Calculated properties

Crystal & Space group & Case & experiment & Theory & Remark & Result \\
\hline
CGaV₃ & Pm3̄m & - & - & PET-OMat-S (machine-learned potential) & - & bulk modulus 184 GPa \\
AgF & - & sheet & - & LAK & - & electron affinity 4.81 eV \\
GeIr & P6₃mc & - & - & HSEsol & - & lowest optical phonon at the zone centre (negative if imaginary) -34.85 cm⁻¹ \\
C₆FI₂N₃O₆ & C2 & at 2 GPa & - & HSE06+D3 & - & change in volume -14.84 % \\
Ba₈InN₄ & R3̄m & - & - & PET-OMat-S (machine-learned potential) & - & energy of formation -0.39 eV per atom \\
Pt3Te2 & R32 & +1.5% biaxial strain in the (11-20) plane & - & WC & - & volume 21.4 Å³ per atom \\
ordered Hf₀.₇₅Zr₀.₂₅Sb₀.₅As₀.₅ & P3̄m1 & +3% biaxial strain in the (10-10) plane & - & DFT-PBEsol & doubtful: the average over energy may be far from the value at the Fermi level itself, and can even change the other way & density of states within about 0.4 eV of the Fermi level 0.284 states/eV per atom \\
Co₃Ni₂Si₅ & P4/mmm & - & - & DFT (LDA) & - & calculated band gap 0.00 eV \\
Ge₂N₂O & Imm2 & - & - & DFT-PBEsol & - & calculated band gap 2.67 eV \\
anti-CdCl2-type cesium oxide & - & - & optical gap 1.65 eV (an indirect edge, at 4.2 K, by optical absorption) & GW (G0W0@PBE) & - & calculated band gap 1.66 eV \\
AgCuSe₂SiTe₂Zn & C2 & - & - & DFT-r2SCAN & - & energy of formation -0.31 eV per atom \\
YOCl & R-3m & - & YOCl (P4/nmm): volume 16.75 Å³/atom (diffraction) & r2SCAN+D3(BJ) & - & volume 19.2 Å³ per atom \\
ordered CrGaSe₀.₅S₂.₅ & Cm & spins alternating (001) planes & - & HSEsol & - & net moment 0.00 μB per atom \\
In₄IrSc₅ & P4/mmm & -0.5% biaxial strain in the (001) plane & - & DFT-r2SCAN & - & density of states within about 0.2 eV of the Fermi level 0.791 states/eV per atom; energy relative to the unstrained cell 0.216 meV/atom; mean in-plane stress, positive in tension -0.122 GPa \\
AgCuHgSiSe4 & I-4 & - & - & DFT-PBEsol & - & reflectance at 589 nm 29.23 %; refractive index at 589 nm 3.009; extinction coefficient at 589 nm 0.967; refractive index at 193 nm 1.947; extinction coefficient at 193 nm 1.881 \\
AgAl₂IS₃ & Cm & - & - & PET-OMat-S (machine-learned potential) & - & shear modulus (Hill average) 17.30 GPa; Young's modulus (Hill average) 44.67 GPa; Poisson's ratio (Hill average) 0.291; longitudinal speed of sound in a polycrystal 4.018 km/s; transverse speed of sound in a polycrystal 2.181 km/s; elastic Debye temperature 247.4 K \\